With r²SCAN, we obtain for MoAl3 in Immm a mean atomic volume of 15.0 Å³/atom. Measurements on MoAl3 (Cm) find a volume of 15.11 Å³/atom (diffraction). With HSE, we obtain for Mn2SiO4 olivine a mean atomic volume of 11.6 Å³/atom. Experimentally, it has a volume of 11.62 Å³/atom (diffraction). Calculations on MnAlGe in Imm2 with r²SCAN yield a bulk elastic modulus of 82 GPa. Calculations on the (10-12) facet of Sc2CoCuSn2 in P3m1 with r²SCAN (remark: on the Co side of (10−12), next to Co and Sc) yield a r2SCAN energy of CH4 fragments coadsorbed on neighboring sites of -0.26 eV. With r²SCAN, we obtain for TiFeB3 in Cmcm a bulk elastic modulus of 238 GPa. With r²SCAN, we obtain for Tc2FeGe3 in Cmmm a total magnetic moment per atom of 0.00 μ_B/atom. With r2SCAN+rVV10, we obtain for Hg8Zn3TiTe12 in P1 a bulk elastic modulus of 45 GPa. Calculations on VP2O7 in P2_1 with r2SCAN+U (remark: the magnetic order is undecided) yield a total magnetic moment per atom of 0.10 μ_B/atom. With r²SCAN, we obtain for ZrMo3B2C2 in Amm2 a shear modulus of 185 GPa and a tensile modulus of 457 GPa. Calculations on SrMg2O3 in Immm with HSE yield a calculated minimum direct energy gap of 4.98 eV and a calculated band gap in the presence of spin-orbit coupling of 4.98 eV. With r2SCAN+U, we obtain for GaMoO4 in I41md a ΔE_f of -2.03 eV/atom. Calculations on the (11-21) surface of CaPd2Au3 in P6/mmm with r²SCAN (remark: perhaps lowered by a distortion) yield an E_surf of 1.07 J/m^2. With r²SCAN, we obtain for Y2CS in R-3m (gap: HSE06, wavelength: 589, thickness: 500) a calculated Kane parameter E_p for the transition across the lowest direct bandgap of 1.03 eV. With r²SCAN, we obtain for YIr2B2 in Fddd a calculated density of 11.28 g/cm³, an E_hull (compound itself excluded from the hull) of -20 meV per atom, a crystal binding energy relative to isolated atoms of 6.99 eV/atom and a Fermi-level density of states of 0.42 per eV per atom. With r2SCAN+rVV10, we obtain for LaPd2GeSb in P4/nmm a total magnetic moment per atom of 0.00 μ_B/atom. Calculations on the (100) facet of Pd4S in P-42_1c with RPBE yield an E_surf of 0.81 J/m^2. With r2SCAN+rVV10, we obtain for K2BaBr6 in P-1 a mean atomic volume of 33.8 Å³/atom. Calculations on Th5SiSe5 in C2/m with r²SCAN yield a ΔE_f of -1.69 eV/atom. With r2SCAN+rVV10, we obtain for the (001) facet of Ag4Hg3Sn2Se9 in P1 an E_surf of 0.35 J/m^2. With r2SCANh, we obtain for Zn16Ti7GeO32 in C2/m a calculated bandgap energy of 2.90 eV. Calculations on ScNi3Ge2 in C2/m with r²SCAN yield a ΔE_f of -0.57 eV/atom. With r²SCAN, we obtain for zeta-Cu10Sn3 in P6_3/m a bulk elastic modulus of 128 GPa. With r2SCAN+rVV10, we obtain for BaZrTeO6 in P-31c a shear modulus of 39 GPa and a tensile modulus of 102 GPa. Calculations on CeNi3In6 in Pmmn with r²SCAN yield a calculated density of 8.38 g/cm³, an E_hull (compound itself excluded from the hull) of 14 meV per atom, a crystal binding energy relative to isolated atoms of 3.58 eV/atom and a Fermi-level density of states of 0.45 per eV per atom. With GGA-PBEsol, we obtain for Zr4Rh2N in Fd-3m a ΔE_f of -1.06 eV/atom. With B3LYP, we obtain for YIn7Ga24O48 in Cm a total magnetic moment per atom of 0.00 μ_B/atom. Calculations on the (310) facet of Cr in Im-3m with r²SCAN yield a work function φ of 3.72 eV. In the lab, Cr (Im-3m) shows a work function of 4.5 eV (in vacuum). With r²SCAN, we obtain for the (101) facet of sarcopside-type Fe3(PO4)2 an E_surf of 0.68 J/m^2. With GGA-PBEsol, we obtain for AgNb2Te4 in C2/m a total magnetic moment per atom of 0.00 μ_B/atom. Calculations on the (10-10) surface of TiP in P63/mmc with r²SCAN yield an E_surf of 1.38 J/m^2. With r²SCAN, we obtain for the (113) facet of Fe6AlGe in P4/mmm a work function φ of 4.52 eV. With r²SCAN, we obtain for PuGa4 in Imma a calculated density of 9.21 g/cm³, an E_hull (compound itself excluded from the hull) of 20 meV per atom, a crystal binding energy relative to isolated atoms of 3.30 eV/atom and a Fermi-level density of states of 0.47 per eV per atom.